Calculated properties

HgMg3S3Te in R3m, on the lattice of HgCd3S3Te
functional: PBEsol
isotropic shear modulus μ (Hill approximation): 16.30 GPa
polycrystalline Young's modulus (Hill): 42.85 GPa
elastic constant C11: 65.90 GPa
elastic constant C12: 27.49 GPa
elastic constant C13: 22.73 GPa
elastic constant C33: 69.13 GPa

HfNb2Pd15Si3 in Cmmm, -0.8% uniaxial strain along [010]
functional: HSE06
calculated bandgap: 0.00 eV

monoclinic C4H11NO2 in P2_1/c, at 4.5 GPa
functional: rVV10
V/N: 6.2 Å³/atom
experimental value: C4H11NO2 (P21/c) at ambient pressure: volume 7.95 Å³/atom (200 K, diffraction)

CoAu4Cu3 in P3m1
functional: EAM (force field)
elastic constant C44: 31.43 GPa
VRH Poisson's ratio: 0.397
longitudinal wave velocity of the polycrystalline aggregate: 3.633 km s⁻¹
polycrystalline shear wave velocity: 1.503 km s⁻¹
Debye temperature Θ_D from the average sound velocity: 207.3 K

trigonal ordered PtS0.2Se1.6Te0.2 in P3m1, +2% biaxial strain in the (0001) plane, other dimensions held
functional: LDA
remark: doubtful
DOS within ~0.4 eV of E_F: 0.322 states/eV per atom

rhombohedral ordered Cd0.25Hg0.75S0.5Te0.5 in R3m, +2% uniaxial strain along [1-100]
functional: HSE06
calculated bandgap: 0.00 eV

hexagonal Mn3 Sn1 in P6_3/mmc
functional: MS-PBEl
magnetic moment per atom: 1.32 Bohr magnetons per atom

orthorhombic Bi2 S3 in Pccn, +2.4% biaxial strain in the (001) plane
functional: MACE-MPA-0 (machine-learned potential)
E(ε) − E(0): 4.845 meV atom⁻¹
mean in-plane stress (negative in compression): 1.031 GPa

tetragonal Pb3 S2 Sn3 Te4 in P4mm
functional: PBEsol
V/N: 30.0 Å³/atom

Hf2RhHg3 in P4mm
functional: r2SCAN
enthalpy of formation: -0.23 eV atom⁻¹

tetragonal Cu5 In2 Sn1 in I4/mmm
functional: r2SCAN
remark: doubtful
DOS within ~0.2 eV of E_F: 0.232 states/eV per atom

tetragonal Fe2 Ge1 Sb1 Zr2 in I-42d, no spin
functional: v2-sregTM
DOS within ~0.4 eV of E_F: 1.504 states/eV per atom